DFT results

Formula & Space group & System & experimental value & Method & Result \\
\hline
Nb2Zr3N5 & C2/m & (100) face, 13.8-Å-thick slab & - & hybrid DFT (HSE06) & DOS near EF (about ±0.2 eV) 0.309 states/eV per atom \\
CuZr2Hf & P4/mmm & (110) face, 11.1-Å-thick slab & - & hybrid DFT (HSE06) & computed electronic band gap 0.00 eV \\
YLa5As6 & C2/m & (010) face, 6.4-Å-thick slab & - & DFT (LDA) & electron work function 3.43 eV \\
ordered SrZnGe0.5Sn0.5 & P-6m2 & (11-20) face, 8.9-Å-thick slab & - & DFT (r2SCAN) & mean nearest-neighbour distance 2.725 Å; geometric slab thickness excluding atomic radii 7.350 Å; minimum nearest-neighbour distance 2.403 Å \\
Zn4Hg2InCd5S12 & P3m1 & middle one of the dopant pairs & - & hybrid DFT (HSE06) & computed largest energy gap near the Fermi level 1.061 eV; computed E_LUMO − E_HOMO 0.000 eV \\
2H-NbSe2 & P63/mmc & - & - & GFN1-xTB (tight binding) & DOS near EF (about ±0.4 eV) 1.121 states/eV per atom \\
PbCO2Cl & C2/m & boron at the carbon position (B_C), substitution level 1/8 & - & hybrid DFT (HSE06) & ΔE_sub -0.46 eV \\
MgRbSb & P4/nmm & (100) face, 12.1-Å-thick slab & - & DFT (r2SCAN) & computed electronic band gap 1.26 eV \\
MnMoV2 & P4/mmm & neutral molybdenum vacancy (Vac_Mo), 32-site supercell & - & DFT (LDA) & DOS near EF (about ±0.4 eV) 0.777 states/eV per atom \\
Bi2Co2TaSc & Pmn21 & (110) face, 7.7-Å-thick slab & - & hybrid DFT (HSE06) & E_vac − E_CBM 3.43 eV \\
Zr3NbN3 & Cmcm & (110) surface, 12.6 Å film & - & r²SCAN+SOC & electron work function 3.16 eV \\
AlGdO3 perovskite & Pnma & - & ordered moment = 6.1 μB (for Gd, below 0.83 of the Néel temperature, neutron diffraction) & DFT-PBEsol & maximum spin magnetic moment on a single atom 6.864 μ_B \\
SnAg2Ca & Pmmn & (100) face, 12.2-Å-thick slab & - & v2-sregTM & computed electronic band gap 0.00 eV \\
FePdNi4 & C2/m & (100) surface, 11.3 Å film & - & hybrid DFT (HSE06) & computed electronic band gap 0.00 eV \\
ordered LaP0.5As0.5 & R-3m & (11-20) face, 6.4-Å-thick slab & - & vdW-DF-C09 & electron work function 3.15 eV \\
Janus SnSSe & P3m1 & neutral sulfur vacancy (V_S), 27-site supercell & SnSSe (alloy, P-3m1): band gap = 1.59 eV (nanostructure, diffuse reflectance) & HSE06+D3(BJ) & computed largest energy gap near the Fermi level 1.156 eV; computed E_LUMO − E_HOMO 1.156 eV \\